With GGA-PBE, we obtain for rhombohedral In2O3 (biaxially strained by +1% in the (0001) plane) a length of lattice vector a of 5.636 Å, a lattice parameter c of 14.62 Å, a calculated density of 6.875 g/cm^3, an average nearest-neighbor distance ⟨d_NN⟩ of 2.169 Å, a distance from indium to the closest atom in its first coordination shell of 2.169 Å and a largest In–ligand distance in the first coordination shell of 2.298 Å. Measurements on unstrained In2O3 (hexagonal, R-3c) find a density of 7.311 g/cm³. Measurements on unstrained In2O3 (α, corundum, R-3c) find a = 5.487, c = 14.51 Å.
Calculations on tetragonal FeCo3Ni3Ge (space group P4mm) with PET-OMat-S (machine-learned potential) yield a formation energy from the elements of -0.10 eV per atom.
With revTPSS, we obtain for PdCo (space group R-3m) (remark: not the ground state) a total magnetic moment per atom of 0.00 μB/atom. In the lab, PdCo (alloy, Fm-3m) shows a saturation moment per atom of 1.165 μB (magnetic induction).
With SevenNet-0 (machine-learned potential), we obtain for monoclinic HfO2 (space group P21/c) a volume per atom of 11.6 Å³ per atom. In experiments on it, the volume is 11.53 Å³/atom (diffraction).
With GGA-PBEsol, we obtain for Zr5WN6 (space group C2/m) a calculated density of 8.745 g/cm^3, an average nearest-neighbor distance ⟨d_NN⟩ of 2.233 Å, a length of lattice vector a of 10.08 Å, a b lattice parameter of 4.513 Å, a lattice parameter c of 6.369 Å and a conventional-cell β of 108.4 degrees.
With GGA-PBEsol, we obtain for monoclinic Li2LaBiS4 (space group C2/m) a volume per atom of 21.5 Å³ per atom.
With SevenNet-0 (machine-learned potential), we obtain for trigonal MgCdZnO3 (space group P3m1) (biaxially strained by +1% in the (11-20) plane) a volume per atom of 11.3 Å³ per atom.
With GFN1-xTB (tight binding), we obtain for W2S3Se (space group P2/m) a total-energy difference E − E(ordered Pmm2) of 3.837 meV per atom.
With MACE-MPA-0 (machine-learned potential), we obtain for hexagonal KZn4SbO3 (space group P-6m2) a lowest optical-branch frequency at the BZ center (negative for an imaginary mode) of 39.00 cm^-1.
With PBE+D3(BJ), we obtain for VSn2Se6 (space group P-3m1) a formation energy from the elements of -0.41 eV per atom.
Calculations on PdCrO2 (space group C2/m) (+3% uniaxial strain along [010]) with LDA yield a volume per atom of 10.5 Å³ per atom.
With AM05, we obtain for Fe8CoNi3 (space group P-3m1) an average DOS within approximately ±0.4 eV of the Fermi level of 1.333 states/eV per atom, a spin polarization P close to the Fermi level of -12.50 % and a largest atomic spin magnetic moment of 2.404 μB.
Calculations on orthorhombic Ba2SiO4 (P = 6 GPa) with rigid-ion Morse (force field) yield a volume per atom of 15.3 Å³ per atom. In the lab, Ba2SiO4 (Pnma) at ambient pressure shows a volume of 15.84 Å³/atom (diffraction).
Calculations on Zr4Al3 (space group P6/mmm) with r²SCAN yield a volume per atom of 19.7 Å³ per atom.
With r²SCAN, we obtain for PbSiGe2 (space group Cm) (P1 order with 50% unlike pairs) an average DOS within approximately ±0.4 eV of the Fermi level of 0.117 states/eV per atom and a total-energy difference E − E(ordered Cm) of 48.26 meV per atom.
Calculations on Sr2CaF6 (space group Immm) (+1.2% biaxial strain in the (001) plane) with PET-MAD-S 1.6 (machine-learned potential) yield a strain-induced change in total energy of 1.650 meV per atom and a mean biaxial stress (tension positive) of 1.471 GPa.
With GGA-PBEsol, we obtain for tetragonal SrAg2Si2 (space group I4/mmm) (biaxially strained by +2% in the (001) plane) (remark: without LO-TO splitting) a highest phonon wavenumber at q = 0 (without LO–TO splitting) of 393 cm^-1.
With SCAN, we obtain for B2 NiAl (space group Pm-3m) (P = 8 GPa) a volume per atom of 11.1 Å³ per atom. In the lab, NiAl (Pm-3m) at ambient pressure shows a volume of 11.96 Å³/atom (diffraction).
Calculations on trigonal Cu2ScAlO4 (space group P-3m1) with GGA-PBE yield a calculated density of 4.687 g/cm^3, an average nearest-neighbor distance ⟨d_NN⟩ of 1.900 Å, a length of lattice vector a of 3.063 Å, a lattice parameter c of 11.47 Å and a ⟨d⟩ from the Sc site to its 6 NNs of 2.080 Å.
Calculations on trigonal MgCdZn2S4 (space group P3m1) with HSE06@PBE yield a calculated electronic band gap of 2.58 eV.
Calculations on HfPtSe2Te2 (space group Pm) with LDA yield an average DOS within approximately ±0.2 eV of the Fermi level of 0.251 states/eV per atom.
Calculations on Co (space group Im-3m) with r²SCAN yield a total magnetic moment per atom of 1.90 μB/atom. As measured, it has a saturation moment per atom of 1.41 μB (bcc).
Calculations on orthorhombic Li2Sn2O5 (space group Ccc2) (uniaxial [010] strain of +1%) with GGA-PBEsol yield a length of lattice vector a of 6.209 Å, a b lattice parameter of 16.79 Å, a lattice parameter c of 5.217 Å, a calculated density of 4.046 g/cm^3, an average nearest-neighbor distance ⟨d_NN⟩ of 1.938 Å and a distance from tin to the closest atom in its first coordination shell of 1.911 Å.
With GGA-PBEsol, we obtain for VSnO4 (space group Cmmm) (+3.6% shear strain between [100] and [001]) a total magnetic moment per atom of 0.17 μB/atom.
With PET-OMAD-S (machine-learned potential), we obtain for hexagonal K3ClBr2 (space group P-6m2) (P-6m2-ordered, unlike-pair fraction 19%) a total energy with respect to the P-6m2 configuration with 38% unlike-atom pairs of 1.792 meV per atom.
With MACE-MPA-0+D3(BJ) (machine-learned potential), we obtain for rhombohedral PbGeO3 (space group R32) a Hill shear modulus of 40.45 GPa, an E_VRH of 110.3 GPa, an elastic stiffness c11 of 189.5 GPa, an elastic stiffness c12 of 117.4 GPa, an elastic stiffness c13 of 98.44 GPa and an elastic stiffness c33 of 202.8 GPa.
Calculations on rhombohedral Li2BiNbO6 (space group R-3) with r²SCAN yield an incompressibility of 136 GPa.
With GW (G0W0 from PBE), we obtain for zinc-blende AlAs (space group F-43m) (uniaxial [111] strain of -1%) a calculated direct gap E_g,dir of 2.451 eV. Measurements on unstrained AlAs (F-43m) find a smallest direct gap of 3.02 eV (298 K, at zone centre).
With GGA-PBE, we obtain for cubic MgTe (space group Fm-3m) a calculated electronic band gap of 0.42 eV. Experimentally, MgTe (zincblende, F-43m) has a band gap of 3.4 eV (direct, low temperature).
Calculations on tetragonal TaNbAl6 (space group P4/mmm) (biaxially strained by +1% in the (001) plane) with GGA-PBEsol yield a volume per atom of 15.9 Å³ per atom.
With PET-OMAD-S (machine-learned potential), we obtain for tetragonal NaLiAsPN4 (space group I-4) (uniaxial [001] strain of -0.75%) a volume per atom of 11.0 Å³ per atom.
Calculations on RuNiAl2 (space group Cmmm) (P4/mmm order with 67% unlike pairs) with GGA-PBEsol yield an average DOS within approximately ±0.4 eV of the Fermi level of 0.264 states/eV per atom and a total-energy difference E − E(ordered Cmmm) of -10.49 meV per atom.